Simulation summary

When SiO2 (silica) (space group Cmcm) (-0.5% biaxial strain in the (100) plane) is calculated with r2SCAN meta-GGA, the unit-cell edge length a is 9.726 Å, the cell length b is 10.29 Å, the c is 8.949 Å, the crystallographic density D_x is 1.782 g/cm^3, the average nearest-neighbour interatomic distance is 1.603 Å and the smallest first-neighbour distance of oxygen is 1.597 Å. Experimentally, unstrained SiO2 (amorphous, fused quartz fiber) has a density of 2.2 g/cm³.

When MnB2 (manganese diboride) (space group P6/mmm) (+0.75% biaxial strain in the (0001) plane) is calculated with DFT (PBEsol), the unit-cell edge length a is 3.012 Å, the c is 2.876 Å, the crystallographic density D_x is 5.627 g/cm^3, the average nearest-neighbour interatomic distance is 1.911 Å, the smallest first-neighbour distance of manganese is 2.256 Å and the maximum distance from Mn to its first-shell neighbors is 2.256 Å. When unstrained MnB2 (C32, P6/mmm) is measured, a = 3.008 Å. When unstrained MnB2 (hexagonal, P6/mmm) is measured, the density is 5.34 g/cm³ (theoretical density).

We ran DFT (PBE) on Ca3AsSb (space group Pmm2) (+2% biaxial strain in the (001) plane) and found that its unit-cell edge length a is 4.889 Å, its cell length b is 5.393 Å, its c is 7.147 Å, its crystallographic density D_x is 2.793 g/cm^3, its average nearest-neighbour interatomic distance is 3.032 Å and its smallest first-neighbour distance of arsenic is 2.979 Å.

We ran DFT (PBEsol) on MnFeTe2 (space group P-3m1) (-0.5% biaxial strain in the (0001) plane) and found that its unit-cell edge length a is 4.050 Å, its c is 5.234 Å, its crystallographic density D_x is 8.176 g/cm^3, its average nearest-neighbour interatomic distance is 2.618 Å, its smallest first-neighbour distance of manganese is 2.617 Å and its maximum distance from Mn to its first-shell neighbors is 2.743 Å.

We ran DFT (PBE) on Cr6RuIrN2 (space group P4/mmm) and found that its unit-cell edge length a is 3.808 Å, its c is 7.619 Å, its crystallographic density D_x is 9.518 g/cm^3, its average nearest-neighbour interatomic distance is 2.061 Å, its smallest first-neighbour distance of iridium is 2.693 Å and its maximum distance from Ir to its first-shell neighbors is 2.696 Å.

When NaMgBO3 (space group C2/c) (+0.5% uniaxial strain along [100]) is calculated with DFT (PBE), the unit-cell edge length a is 5.083 Å, the cell length b is 8.866 Å, the c is 5.577 Å, the crystallographic density D_x is 2.840 g/cm^3, the average nearest-neighbour interatomic distance is 1.698 Å and the smallest first-neighbour distance of magnesium is 2.091 Å. Measurements on NaMgBO3 (C2/c) find a = 5.013, b = 8.801, c = 5.528 Å (295 K, powder X-ray diffraction, on the paper's own axes).

When Fe2Co2PdNi3 (space group Pmm2) is calculated with DFT (PBEsol), the unit-cell edge length a is 3.560 Å, the cell length b is 3.569 Å, the c is 7.046 Å, the crystallographic density D_x is 9.497 g/cm^3 and the average nearest-neighbour interatomic distance is 2.467 Å.

When 39R-silicon carbide is calculated with DFT (PBE), the unit-cell edge length a is 3.095 Å, the c is 98.69 Å, the crystallographic density D_x is 3.172 g/cm^3, the average nearest-neighbour interatomic distance is 1.895 Å and the shortest interatomic distance involving Si is 1.894 Å. In experiments on SiC (R3m), a = 3.08, c = 83.1 Å (33R). In experiments on SiC (6H, P63mc), the density is 3.21 g/cm³.

We ran DFT (PBEsol) on GdLaAg4Sn4 (space group P4mm) and found that its unit-cell edge length a is 4.464 Å, its c is 11.76 Å, its crystallographic density D_x is 8.523 g/cm^3, its average nearest-neighbour interatomic distance is 2.823 Å, its smallest first-neighbour distance of silver is 2.596 Å and its maximum distance from Ag to its first-shell neighbors is 2.803 Å.

When Mo4MnFeB4 (space group P4/m) (+2% biaxial strain in the (001) plane) is calculated with DFT (PBEsol), the unit-cell edge length a is 5.838 Å, the c is 3.089 Å, the crystallographic density D_x is 8.484 g/cm^3, the average nearest-neighbour interatomic distance is 2.143 Å, the smallest first-neighbour distance of iron is 2.360 Å and the maximum distance from Fe to its first-shell neighbors is 2.360 Å.

We ran r2SCAN meta-GGA on RuCo3Si8 (space group R-3m) and found that its unit-cell edge length a is 3.755 Å, its c is 38.53 Å, its crystallographic density D_x is 5.321 g/cm^3, its average nearest-neighbour interatomic distance is 2.290 Å, its smallest first-neighbour distance of silicon is 2.234 Å and its maximum distance from Si to its first-shell neighbors is 2.690 Å.

We ran DFT (PBEsol) on AuCuAs (space group P4/nmm) and found that its unit-cell edge length a is 4.081 Å, its c is 5.954 Å, its crystallographic density D_x is 11.23 g/cm^3 and its average nearest-neighbour interatomic distance is 2.466 Å.

When WSe3 (space group P4/ncc) is calculated with PBE+D3(BJ), the unit-cell edge length a is 6.202 Å, the c is 11.61 Å, the crystallographic density D_x is 6.257 g/cm^3, the average nearest-neighbour interatomic distance is 2.355 Å, the smallest first-neighbour distance of tungsten is 2.251 Å and the maximum distance from W to its first-shell neighbors is 2.459 Å.

We ran DFT (PBE) on HfZr2TiO8 (space group Cm) (at 4 GPa) and found that its unit-cell edge length a is 11.08 Å, its cell length b is 3.957 Å, its c is 7.886 Å, its crystallographic density D_x is 5.518 g/cm^3, its average nearest-neighbour interatomic distance is 2.007 Å and its smallest first-neighbour distance of hafnium is 2.029 Å.

We ran DFT (PBE) on CuAu-ordered In0.5Ga0.5P (space group P-4m2) and found that its unit-cell edge length a is 4.042 Å, its c is 5.763 Å, its crystallographic density D_x is 4.347 g/cm^3 and its average nearest-neighbour interatomic distance is 2.449 Å.

We ran DFT (PBE) on Hf3ZrNb2N6 (space group P3m1) (-1% biaxial strain in the (0001) plane) and found that its unit-cell edge length a is 3.164 Å, its c is 15.71 Å, its crystallographic density D_x is 10.93 g/cm^3, its average nearest-neighbour interatomic distance is 2.231 Å, its smallest first-neighbour distance of hafnium is 2.213 Å and its maximum distance from Hf to its first-shell neighbors is 2.273 Å.